Computed values

DFT (r2SCAN) predicts that monoclinic Al4MgCaSr4N8 [C2] has an electronic permittivity by r2SCAN of 5.11.
DFT (r2SCAN) predicts that orthorhombic RuMgB2 [Pnma] has a bulk modulus of 188 GPa.
DFT (r2SCAN) predicts that a H_i center in tetragonal Pd2YP2 [I4/mmm] has a binding energy of one added H atom of -1.01 eV, a volume that one added H atom takes up of 9.9 Å³ and a change of the cell's net moment with one H atom added of 0.00 μB.
hybrid DFT (HSE06) predicts that InAlN2 [Pna21] has a calculated band gap of 2.81 eV. Experiment gives Al0.5In0.5N (alloy, wurtzite, P63mc) an optical gap of 2.56 eV (film, sputtered on sapphire, degenerate n-type 10^20-10^21 cm-3, Burstein-Moss shifted).
r2SCAN+rVV10 predicts that Hg2Zn2TeSe3 [C2] has a calculated band gap of 0.39 eV.
DFT-PBEsol predicts that Sc3WRe5 [R-3m] has a formation energy of -0.27 eV per atom.
DFT (r2SCAN) predicts that scheelite-type HfSiO4 [I41/a] has a hole self-trapping energy of 0.48 eV and a depth of the self-trapped hole's level of 1.56 eV.
an estimate of Ce³⁺'s light (PBEsol ΔSCF and a learned potential's force constants) predicts that trigonal YLi3B2N4 [P-3m1] has an estimated Stokes shift of Ce³⁺ of 0.22 eV and an estimated width of each of Ce³⁺'s two emission bands at 300 K of 213 meV.
r2SCAN+rVV10 gives the (100) tetragonal WTaNa5Se8 surface [P-4] a surface energy of 0.29 J/m².
DFT (r2SCAN) gives cubic NaSbTe2 [Fd-3m] an electronic permittivity by r2SCAN of 13.98.
DFT (r2SCAN) gives monoclinic Ga7MnGd8O24 [P21/c] a calculated band gap of 1.21 eV.
DFT (r2SCAN) gives the (110) monoclinic Sn2Pd2Ir2Hf4SbAs surface [C2] a surface energy of 1.79 J/m².
r2SCAN+rVV10 predicts that monoclinic HgBe4Ta2Hf10Si8Te4 [C2/m] has a density of 9.46 g/cm³, a cohesive energy of 5.85 eV/atom and a states at Fermi level of 0.263 per eV per atom.
r2SCANh predicts that trigonal Pa2ZnO6 [P-31m] has a volume of 14.0 Å³ per atom.
DFT (r2SCAN) predicts that orthorhombic Os10Ta3Hf2Sc5 [Immm] has a net magnetic moment of 0.00 μB per atom.
hybrid DFT (HSE06) gives monoclinic Na4P2Se6 [C2/m] a calculated least direct gap of 3.03 eV and a calculated band gap with spin-orbit coupling of 2.73 eV.
DFT (r2SCAN) predicts that cubic Sr9Ba8Li14H48 [Fm-3m] has a formation energy of -0.57 eV per atom.
DFT (r2SCAN) predicts that Ag7V8O24 [P2] (remark: the magnetic order is undecided) has a net magnetic moment of 0.03 μB per atom.
DFT (r2SCAN) gives the (210) surface of Ni3PtGe4 [Pm] (no spin) a surface energy of 1.34 J/m².
DFT (r2SCAN) predicts that orthorhombic ZnZrAs2 [Pmmn] has a volume of 18.6 Å³ per atom.
DFT (r2SCAN) gives the (11-22) surface of Hf2Mo3N6 [P63/mcm] a surface energy of 1.48 J/m².
r2SCAN+rVV10 gives Ag5ScIn4S10 [I-42d] a volume of 24.1 Å³ per atom.
DFT (r2SCAN) gives the (211) cubic Al2AcLaO6 surface [Fm-3m] a surface energy of 1.55 J/m².
hybrid DFT (HSE06) predicts that hexagonal Al2Be3N4 [P63/mmc] has a calculated band gap of 5.36 eV.